DFT results

orthorhombic LaScO3 (Pnma) was studied in HSE06 hybrid DFT, where its calculated minimum direct band gap equals 5.87 eV, its calculated band-gap energy (incl. SOC) equals 5.85 eV, its ρ equals 5.81 g/cm^3 and its energy above the convex hull of competing phases equals -43 meV atom⁻¹. When LaScO3 (Pnma) is measured, the band gap is 6.0 eV (onset of optical conductivity) and the density is 5.786 g/cm³ (perovskite, from unit-cell volume).